Computed values

Crystal	Symmetry	Case	Functional	Remark	Result	expt.
Hf3Zr3C2N2	P1	-	AM05	-	N(E) within ~0.4 eV of EF 0.494 states/eV per atom	-
Mo4GaSe4S4	Cm	neutral S vacancy (site 3 of 3), 26-atom cell	PBEsol	-	M_tot per cell 0.594 μ_B; maximum site-projected spin moment 0.094 μ_B	-
monoclinic SSeW	C2/m, #12	-	HSE06@PBE	-	calculated energy gap 1.30 eV	SSeW (P3m1): optical gap 1.89 eV (film, 1 layer, 4 K, reflectance contrast and photoluminescence)
ilmenite-type ZnTiO3	R-3	(0001) surface, 9.2 Å film	PBEsol	-	conduction band minimum below the vacuum level 3.30 eV	-
tetragonal SrAu2As2 (strontium gold arsenide)	P4/nmm, #129	(100) slab, 4.5 Å thin film	PBE	-	N(E) within ~0.2 eV of EF 0.421 states/eV per atom	-
orthorhombic Au2Na2SeTe	Amm2, #38	(010) slab, 9.3 Å thin film	PBE	-	surface energy σ 0.04 J m-2	-
tetragonal Ba2TaSnO6 (barium tantalum tin oxide)	P4/mmm, #123	K dopant on a Ba site, doped with 12.5% potassium	r2SCAN	-	cell length a 4.132 Å; unit cell dimension c 8.355 Å; average distance from the impurity site to the 12 nearest atoms 2.972 Å; atomic volume change ΔΩ/Ω0 -1.940 %	-
CoFe intermetallic	-	(110)-cut slab, ca. 8 Å thick	rev-vdW-DF2	-	WF 5.08 eV	-
A15 GeNb3	-	As dopant on a Ge site, 1 out of 8	r2SCAN	-	cell length a 5.142 Å; average distance from the impurity site to the 12 nearest atoms 2.867 Å; atomic volume change ΔΩ/Ω0 -0.123 %	-
monoclinic S5Sb4Se	Cm, #8	atomically thin sheet, 3-layer stack	PBE0@PBE	-	calculated minimum vertical band gap 0.945 eV	-
monoclinic YNbO4 (yttrium niobium oxide)	P2/c, #13	(001) slab, 10.5 Å thin film	RPBE	-	valence band maximum below the vacuum level 6.80 eV	-
cubic Cu3Ni intermetallic	Pm-3m, #221	(111) slab, 6.1 Å thin film	PBE	-	calculated energy gap 0.00 eV	bulk Cu0.75Ni0.25 (alloy, Fm-3m): band gap 0 eV (metallic, no gap)
SbInSeTe2	R3m	sheet, 1 layer	PBE+D3(BJ)	-	harmonic mean of the directional hole effective masses 0.229 m_e	-
Pd2GeSi	Pmn21	(100) surface, 6.9 Å film	PBE	-	WF 4.54 eV	-
BiSbSeTe2	P2/m	sheet, 2 layers	rev-vdW-DF2	-	calculated minimum vertical band gap 0.491 eV	-
Bi2Sb2SeTeS4	-	sheet	LDA	doubtful	conduction band minimum below the vacuum level 5.05 eV	-
rhombohedral AgSnSe2 (silver tin selenide)	R-3m, #166	neutral Sn vacancy, 28-atom supercell	PBEsol	-	N(E) within ~0.4 eV of EF 0.371 states/eV per atom	-
zincblende CdO	-	-	HSE06	-	calculated energy gap 0.99 eV	CdO (Fm-3m): optical gap 2.2 eV
Ru2Si	Pnma	(001) surface, 3.7 Å film	PBE	-	N(E) within ~0.2 eV of EF 0.833 states/eV per atom	-
2H β-GaSe	-	atomically thin sheet, 4-layer stack	LDA	-	valence band maximum below the vacuum level 5.45 eV	GaSe (P-6m2): ionisation energy 5.4 eV (ultraviolet photoemission in ultrahigh vacuum)
rhombohedral ScZnInO4 (scandium zinc indium oxide)	R3m, #160	(11-20) slab, 8.5 Å thin film	HSE06	-	calculated minimum vertical band gap 3.437 eV	-
rhombohedral CGeSiSn	R3m, #160	-	PET-MAD-S 1.6 (machine-learned potential)	-	mean atomic volume 18.5 Å³/atom	-
hexagonal NiPt intermetallic	P-6m2, #187	(11-20) slab, 9.4 Å thin film	PBEsol	-	surface energy σ 2.25 J m-2	-
NiAs-type MoN	P63/mmc	(10-10) surface, 5.0 Å film	PBEsol	-	N(E) within ~0.2 eV of EF 0.573 states/eV per atom	-
hexagonal Li3P	P6_3/mmc, #194	-	PBE	-	heat of formation -0.72 eV per atom	-
monoclinic NiAl3 intermetallic	C2/m, #12	(010) slab, 4.2 Å thin film	LDA	-	surface energy σ 1.51 J m-2	-
orthorhombic Pd3Cu3In2 intermetallic	Pmm2, #25	Au dopant on a Cu site (site 3 of 3), doped with 16.7% gold	r2SCAN	-	cell length a 3.805 Å; length of lattice vector b 4.043 Å; unit cell dimension c 7.998 Å; average distance from the impurity site to the 12 nearest atoms 2.758 Å; atomic volume change ΔΩ/Ω0 2.525 %	-
hexagonal YAgSi (yttrium silver silicide)	P-62m, #189	-	LDA	doubtful: the average over energy may be far from the value at the Fermi level itself, and can even change the other way	N(E) within ~0.4 eV of EF 0.207 states/eV per atom	-
orthorhombic BaAg2SnSe4 (barium silver tin selenide)	I222, #23	(010) slab, 7.4 Å thin film	PBEsol	-	surface energy σ 0.23 J m-2	-
Sb2S3	R-3m	sheet, 3 layers	optB88-vdW	-	calculated minimum vertical band gap 0.429 eV	bulk Sb2S3 (Pnma): smallest direct gap 1.72 eV (single crystal, direct, optical absorption)
monoclinic AsGaIn4P4	Cm, #8	neutral P vacancy (site 2 of 4), 30-atom supercell	LDA	-	calculated HOMO-LUMO energy gap ΔEHL 0.000 eV	-
NbWSe3Te	P3m1	neutral Nb vacancy, 24-atom cell	rev-vdW-DF2	-	average displacement of first-nearest-neighbor atoms away from the defect site 0.041 Å; maximum host-atom displacement Δr_max 0.085 Å	-